{"compound": "TaZrC2", "space_group": "P4/mmm", "system": "1/1 superlattice", "method": "r²SCAN", "phonon contribution to the basal-plane electrical resistivity at room temperature [μΩ cm]": 22.82, "phonon contribution to the c-axis resistivity at room temperature [μΩ cm]": 16.71, "e-ph coupling constant": 0.722, "electronic mean free path at room temperature [nm]": 5.441}
{"compound": "hexagonal ReB2", "system": "at 8 GPa", "method": "GGA-PBEsol", "phonon contribution to the basal-plane electrical resistivity at room temperature [μΩ cm]": 11.07, "phonon contribution to the c-axis resistivity at room temperature [μΩ cm]": 2.581, "e-ph coupling constant": 0.214, "electronic mean free path at room temperature [nm]": 19.50}
{"compound": "fcc Ag", "system": "-0.75% (001) biaxial strain", "method": "GGA-PBEsol", "phonon contribution to the basal-plane electrical resistivity at room temperature [μΩ cm]": 1.626, "phonon contribution to the c-axis resistivity at room temperature [μΩ cm]": 1.630, "e-ph coupling constant": 0.121, "electronic mean free path at room temperature [nm]": 52.93, "experiment": "unstrained Ag (Fm-3m): resistivity 1.62 μΩ cm (300 K, conductivity), electron–phonon coupling constant 0.11 (tunnelling); unstrained Ag (cubic, Fm-3m): resistivity 1.59 μΩ cm (293 K)"}
{"compound": "WHfC2", "space_group": "P-3m1", "method": "GGA-PBEsol", "phonon contribution to the basal-plane electrical resistivity at room temperature [μΩ cm]": 66.61, "phonon contribution to the c-axis resistivity at room temperature [μΩ cm]": 42.37, "e-ph coupling constant": 0.829, "electronic mean free path at room temperature [nm]": 2.565}
{"compound": "Pt2Si", "space_group": "I4/mmm", "method": "r²SCAN", "phonon contribution to the basal-plane electrical resistivity at room temperature [μΩ cm]": 4.663, "phonon contribution to the c-axis resistivity at room temperature [μΩ cm]": 3.552, "e-ph coupling constant": 0.268, "electronic mean free path at room temperature [nm]": 35.91, "experiment": "Pt2Si (I4/mmm): resistivity 35.2 μΩ cm (film, 295 K, four-point probe)"}
{"compound": "δ-TiH2", "system": "+2% (001) biaxial strain", "method": "GGA-PBEsol", "phonon contribution to the basal-plane electrical resistivity at room temperature [μΩ cm]": 32.72, "phonon contribution to the c-axis resistivity at room temperature [μΩ cm]": 31.70, "e-ph coupling constant": 0.336, "electronic mean free path at room temperature [nm]": 5.383, "experiment": "unstrained TiH2 (Fm-3m): resistivity 71 μΩ cm (polycrystal, 298 K, AC impedance at 10 Hz)"}
{"compound": "LaCu2", "space_group": "P6/mmm", "system": "at 2.5 GPa", "method": "GGA-PBEsol", "remark": "doubtful", "phonon contribution to the basal-plane electrical resistivity at room temperature [μΩ cm]": 16.29, "phonon contribution to the c-axis resistivity at room temperature [μΩ cm]": 27.43, "e-ph coupling constant": 0.443, "electronic mean free path at room temperature [nm]": 6.085}
{"compound": "TaTiC2", "space_group": "P4/mmm", "method": "GGA-PBEsol", "phonon contribution to the basal-plane electrical resistivity at room temperature [μΩ cm]": 14.07, "phonon contribution to the c-axis resistivity at room temperature [μΩ cm]": 12.85, "e-ph coupling constant": 0.478, "electronic mean free path at room temperature [nm]": 7.149}
{"compound": "hexagonal VB2", "method": "r²SCAN", "phonon contribution to the basal-plane electrical resistivity at room temperature [μΩ cm]": 9.333, "phonon contribution to the c-axis resistivity at room temperature [μΩ cm]": 6.523, "e-ph coupling constant": 0.319, "electronic mean free path at room temperature [nm]": 9.439, "experiment": "resistivity 13 μΩ cm (295 K, handbook value), resistivity 16 μΩ cm (AlB2 type, 293 K)"}
{"compound": "Hf2Si", "space_group": "I4/mcm", "method": "GGA-PBEsol", "phonon contribution to the basal-plane electrical resistivity at room temperature [μΩ cm]": 34.09, "phonon contribution to the c-axis resistivity at room temperature [μΩ cm]": 13.58, "e-ph coupling constant": 0.245, "electronic mean free path at room temperature [nm]": 9.407}
{"compound": "ordered TaAs0.5P0.5", "space_group": "P-6m2", "method": "GGA-PBEsol", "remark": "doubtful", "phonon contribution to the basal-plane electrical resistivity at room temperature [μΩ cm]": 31.22, "phonon contribution to the c-axis resistivity at room temperature [μΩ cm]": 12.26, "e-ph coupling constant": 0.068, "electronic mean free path at room temperature [nm]": 28.12}
{"compound": "body-centered cubic Rb", "system": "+2.4% (111) biaxial strain", "method": "GGA-PBEsol", "phonon contribution to the basal-plane electrical resistivity at room temperature [μΩ cm]": 17.50, "phonon contribution to the c-axis resistivity at room temperature [μΩ cm]": 15.46, "e-ph coupling constant": 0.197, "electronic mean free path at room temperature [nm]": 15.99, "experiment": "unstrained Rb (Im-3m): resistivity 12.5 μΩ cm (DC); unstrained Rb (bcc, Im-3m): resistivity 13.1 μΩ cm (298 K)"}
{"compound": "IrO2", "space_group": "P42/mnm", "system": "+2.4% biaxial strain in the (001) plane, other dimensions held", "method": "GGA-PBEsol", "phonon contribution to the basal-plane electrical resistivity at room temperature [μΩ cm]": 8.476, "phonon contribution to the c-axis resistivity at room temperature [μΩ cm]": 13.81, "e-ph coupling constant": 0.166, "electronic mean free path at room temperature [nm]": 13.77, "experiment": "unstrained IrO2 (rutile, P42/mnm): resistivity 28 μΩ cm (single crystal, in the basal plane, 300 K, resistivity), resistivity 49 μΩ cm (single crystal, along c, 300 K, resistivity)"}
{"compound": "hcp Cd", "method": "GGA-PBEsol", "phonon contribution to the basal-plane electrical resistivity at room temperature [μΩ cm]": 7.267, "phonon contribution to the c-axis resistivity at room temperature [μΩ cm]": 9.017, "e-ph coupling constant": 0.432, "electronic mean free path at room temperature [nm]": 16.33, "experiment": "resistivity 6.8 μΩ cm (hexagonal, single crystal, in the basal plane, 293 K), resistivity 7.79 μΩ cm (hcp, along c, 298 K), electron–phonon coupling constant 0.38 (by McMillan's formula, inverted McMillan formula from Tc and the Debye temperature)"}
{"compound": "Ti2CGe MAX phase", "space_group": "P63/mmc", "system": "at 3 GPa", "method": "GGA-PBEsol", "phonon contribution to the basal-plane electrical resistivity at room temperature [μΩ cm]": 14.01, "phonon contribution to the c-axis resistivity at room temperature [μΩ cm]": 16.68, "e-ph coupling constant": 0.291, "electronic mean free path at room temperature [nm]": 9.455, "experiment": "Ti2CGe (211 MAX phase, P63/mmc) at ambient pressure: resistivity 30 μΩ cm (300 K)"}
{"compound": "Au2Ba", "space_group": "P6/mmm", "method": "r²SCAN", "phonon contribution to the basal-plane electrical resistivity at room temperature [μΩ cm]": 15.42, "phonon contribution to the c-axis resistivity at room temperature [μΩ cm]": 31.67, "e-ph coupling constant": 0.286, "electronic mean free path at room temperature [nm]": 13.77}
{"compound": "AlB2-type HfB2", "space_group": "P6/mmm", "method": "GGA-PBEsol", "phonon contribution to the basal-plane electrical resistivity at room temperature [μΩ cm]": 4.401, "phonon contribution to the c-axis resistivity at room temperature [μΩ cm]": 5.465, "e-ph coupling constant": 0.122, "electronic mean free path at room temperature [nm]": 49.19, "experiment": "resistivity 11 μΩ cm, resistivity 8.8 μΩ cm (hexagonal, 298 K)"}
{"compound": "Ta2Si", "space_group": "I4/mcm", "method": "r²SCAN", "phonon contribution to the basal-plane electrical resistivity at room temperature [μΩ cm]": 42.12, "phonon contribution to the c-axis resistivity at room temperature [μΩ cm]": 26.49, "e-ph coupling constant": 0.392, "electronic mean free path at room temperature [nm]": 5.273, "experiment": "resistivity 124 μΩ cm (293 K)"}
{"compound": "AlRu2Ti", "space_group": "P4/mmm", "method": "r²SCAN", "phonon contribution to the basal-plane electrical resistivity at room temperature [μΩ cm]": 12.62, "phonon contribution to the c-axis resistivity at room temperature [μΩ cm]": 7.821, "e-ph coupling constant": 0.280, "electronic mean free path at room temperature [nm]": 10.86}
{"compound": "α-Zr", "system": "+1% (0001) biaxial strain", "method": "GGA-PBEsol", "phonon contribution to the basal-plane electrical resistivity at room temperature [μΩ cm]": 53.15, "phonon contribution to the c-axis resistivity at room temperature [μΩ cm]": 45.41, "electronic mean free path at room temperature [nm]": 3.117, "experiment": "unstrained Zr (hexagonal, P63/mmc): resistivity 40 μΩ cm (273 K); unstrained Zr (α, P63/mmc): resistivity 41 μΩ cm (293 K)"}
{"compound": "V2C", "space_group": "P-3m1", "method": "r²SCAN", "phonon contribution to the basal-plane electrical resistivity at room temperature [μΩ cm]": 24.32, "phonon contribution to the c-axis resistivity at room temperature [μΩ cm]": 20.27, "e-ph coupling constant": 0.168, "electronic mean free path at room temperature [nm]": 11.16}
{"compound": "AuIn2", "space_group": "Fm-3m", "system": "+1.6% biaxial strain in the (001) plane, other dimensions held", "method": "GGA-PBEsol", "phonon contribution to the basal-plane electrical resistivity at room temperature [μΩ cm]": 8.136, "phonon contribution to the c-axis resistivity at room temperature [μΩ cm]": 8.451, "e-ph coupling constant": 0.411, "electronic mean free path at room temperature [nm]": 14.73, "experiment": "unstrained AuIn2 (Fm-3m): resistivity 6.3 μΩ cm (273 K)"}
{"compound": "AlTi2N", "space_group": "P6_3/mmc", "method": "GGA-PBEsol", "phonon contribution to the basal-plane electrical resistivity at room temperature [μΩ cm]": 16.47, "phonon contribution to the c-axis resistivity at room temperature [μΩ cm]": 22.41, "e-ph coupling constant": 0.266, "electronic mean free path at room temperature [nm]": 8.707, "experiment": "resistivity 25 μΩ cm (MAX phase, 300 K, residual resistivity ratio 8.5), resistivity 34.3 μΩ cm (211 MAX phase, 300 K, sample b, residual resistivity ratio 2.8)"}
{"compound": "MoTa", "space_group": "P4/nmm", "system": "same cell size and shape as WMo", "method": "r²SCAN", "phonon contribution to the basal-plane electrical resistivity at room temperature [μΩ cm]": 4.374, "phonon contribution to the c-axis resistivity at room temperature [μΩ cm]": 4.938, "e-ph coupling constant": 0.272, "electronic mean free path at room temperature [nm]": 16.32}
{"compound": "SnAg2", "space_group": "R-3m", "method": "GGA-PBEsol", "phonon contribution to the basal-plane electrical resistivity at room temperature [μΩ cm]": 7.957, "phonon contribution to the c-axis resistivity at room temperature [μΩ cm]": 10.30, "e-ph coupling constant": 0.470, "electronic mean free path at room temperature [nm]": 12.21}
{"compound": "Y2C", "space_group": "R-3m", "method": "r²SCAN", "phonon contribution to the basal-plane electrical resistivity at room temperature [μΩ cm]": 45.39, "phonon contribution to the c-axis resistivity at room temperature [μΩ cm]": 160.7, "e-ph coupling constant": 0.278, "electronic mean free path at room temperature [nm]": 4.100, "experiment": "resistivity 217 μΩ cm (polycrystal, 300 K)"}
{"compound": "ZrHfC", "space_group": "R3m", "method": "r²SCAN", "phonon contribution to the basal-plane electrical resistivity at room temperature [μΩ cm]": 25.47, "phonon contribution to the c-axis resistivity at room temperature [μΩ cm]": 47.32, "e-ph coupling constant": 0.494, "electronic mean free path at room temperature [nm]": 5.317}
{"compound": "PdTe2", "space_group": "P-3m1", "method": "GGA-PBEsol", "phonon contribution to the basal-plane electrical resistivity at room temperature [μΩ cm]": 16.76, "phonon contribution to the c-axis resistivity at room temperature [μΩ cm]": 20.56, "e-ph coupling constant": 0.534, "electronic mean free path at room temperature [nm]": 8.124, "experiment": "resistivity 24 μΩ cm (hexagonal layered P-3m1, single crystal, in the basal plane, 300 K, four-probe electrical resistivity), resistivity 23 μΩ cm (single crystal, 295 K, electrical transport), electron–phonon coupling constant 0.59 (polycrystal, by McMillan's formula, McMillan formula with mu* = 0.13)"}
{"compound": "Al2LaGe2", "space_group": "P-3m1", "method": "GGA-PBEsol", "phonon contribution to the basal-plane electrical resistivity at room temperature [μΩ cm]": 15.79, "phonon contribution to the c-axis resistivity at room temperature [μΩ cm]": 86.11, "e-ph coupling constant": 0.339, "electronic mean free path at room temperature [nm]": 8.282}
{"compound": "AuLuGe", "space_group": "P6_3mc", "method": "GGA-PBEsol", "remark": "doubtful", "phonon contribution to the basal-plane electrical resistivity at room temperature [μΩ cm]": 56.40, "phonon contribution to the c-axis resistivity at room temperature [μΩ cm]": 127.3, "e-ph coupling constant": 0.155, "electronic mean free path at room temperature [nm]": 18.34, "experiment": "resistivity 90 μΩ cm (polycrystal, 300 K)"}
{"compound": "γ-TiAl", "space_group": "P4/mmm", "method": "r²SCAN", "phonon contribution to the basal-plane electrical resistivity at room temperature [μΩ cm]": 14.52, "phonon contribution to the c-axis resistivity at room temperature [μΩ cm]": 26.47, "e-ph coupling constant": 0.386, "electronic mean free path at room temperature [nm]": 6.096, "experiment": "TiAl (phase not stated): resistivity 48.5 μΩ cm (fused sample)"}
{"compound": "L11 CuPt", "system": "ε_[0001] = +4.5%, uniaxial", "method": "r²SCAN", "phonon contribution to the basal-plane electrical resistivity at room temperature [μΩ cm]": 3.348, "phonon contribution to the c-axis resistivity at room temperature [μΩ cm]": 4.849, "e-ph coupling constant": 0.180, "electronic mean free path at room temperature [nm]": 23.37}